Crystal & Space group & Method & Remark & Result & experimental value \\
\hline
monoclinic SrHI$_{3}$O$_{9}$ & P2$_{1}$/c & BEEF-vdW & - & mean atomic volume 16.6 Å³ per atom & - \\
orthorhombic Ag$_{8}$SiS$_{6}$ & - & revPBE & it relaxed far from the starting structure & enthalpy of formation -0.18 eV per atom & - \\
hexagonal Ce$_{3}$Ga$_{3}$Ge$_{2}$O$_{10}$S$_{3}$ & P-62c & revPBE+D3 & - & magnetic moment 0.10 μB/atom & - \\
alpha-MnAs & - & HSEsol & - & unit-cell parameter a 3.764 Å; c 5.860 Å & a = 3.71, c = 5.69 Å (NiAs type) \\
orthorhombic Rh$_{2}$Si (rhodium silicide) & Pnma & optB86b-vdW & - & unit-cell parameter a 5.425 Å; unit-cell edge length b 3.946 Å; c 7.417 Å & a = 5.41, b = 3.93, c = 7.38 Å (X-ray diffraction, on the paper's own axes) \\
pyrochlore KOs$_{2}$O$_{6}$ & - & DFT-PBE & - & enthalpy of formation -1.21 eV per atom & - \\
LaV2Al20 & Fd-3m & HSEsol & - & enthalpy of formation -0.25 eV per atom & - \\
orthorhombic YCu$_{2}$ intermetallic & Imma & DFT (LDA) & - & unit-cell parameter a 4.169 Å; unit-cell edge length b 6.647 Å; c 7.138 Å & a = 4.308, b = 6.891, c = 7.303 Å (diffraction, on the paper's own axes) \\